Calculated properties

GGA-PBEsol gives a (0001) surface slab of WSi2 (about 9 Å thick, with Sn for the outermost Si) a work function of 3.82 eV.
GGA-PBEsol predicts that the (010) surface of FeNiB2 (Pmc21) (11.7 Å film) (remark: doubtful) has a work function of 5.24 eV.
GGA-PBE predicts that the (110) face of rock-salt PbS (6.4 Å film) has a work function of 4.27 eV. As measured, PbS (Fm-3m) has a work function of 4.8 eV.
PBE+D2 gives a freestanding sheet of C (R-3m) (2 layers) a work function of 4.26 eV. In experiments on C (graphene monolayer, P63/mmc), the work function is 4.4 eV (monolayer, UPS).
vdW-DF-C09 gives the (110) face of ordered In0.5Ga0.5Se (P4/mmm) (11.5 Å film) a work function of 4.72 eV.
PW91 predicts that the (001) surface of Au3Cd2 (C2/m) (14.2 Å film) has a work function of 4.16 eV.
GGA-PBEsol gives a (001) surface slab of In (about 14 Å thick, with Au for the outermost In) a work function of 4.83 eV.
r²SCAN gives the (110) face of L21 SnRh2Mn (8.8 Å film) a work function of 4.60 eV.
r²SCAN gives the (100) face of Al3Hf2 (Fdd2) (4.7 Å film) a work function of 4.41 eV.
PW91 predicts that the (110) surface of FeCoNi2 (Pmmm) (6.0 Å film) has a work function of 4.88 eV.
GGA-PBEsol gives the (100) face of Ru2YSi2 (I4/mmm) (6.2 Å film) a work function of 4.43 eV.
LDA gives the (11-20) face of IrRu (R-3m) (4.0 Å film) a work function of 4.69 eV.
GGA-PBE gives the (110) surface of Fe2PtPd (Pmmm) (4.3 Å film) a work function of 4.85 eV.
GGA-PBEsol gives the (001) face of Al12Nb (Im-3) (11.4 Å film) a work function of 4.17 eV.
GGA-PBE gives the (10-10) surface of InAlN2 (R-3m) (3.6 Å film) a work function of 4.40 eV.
GGA-PBE predicts that the (11-20) face of NbTiCN (R3m) (4.6 Å film) has a work function of 3.77 eV.
GGA-PBE predicts that the (100) face of ordered Hf0.5Zr0.5Si (P2_1/m) (10.6 Å film) has a work function of 3.62 eV.
PBE+D3(BJ) gives a freestanding sheet of ordered ZrSnS0.5Se3.5 (Cm) (2 layers) a work function of 5.87 eV.
LDA gives the (001) face of Cu4Pt (Immm) (13.2 Å film) a work function of 4.31 eV.
GGA-PBEsol gives the (001) face of pyrite-type PtP2 (Pa-3) (8.5 Å film) a work function of 5.28 eV.
GGA-PBE gives the (100) face of E-phase NiTiSi (6.1 Å film) a work function of 4.64 eV.
GGA-PBE gives the (11-20) face of Au2Ge2Te5 (P-3m1) (6.3 Å film) a work function of 4.63 eV.
GGA-PBEsol gives the (11-20) surface of TiTaRu4Al2 (R-3m) (4.3 Å film) a work function of 4.74 eV.
LAK gives the (110) face of half-Heusler FeTaSb (F-43m) (10.4 Å film) a work function of 4.09 eV.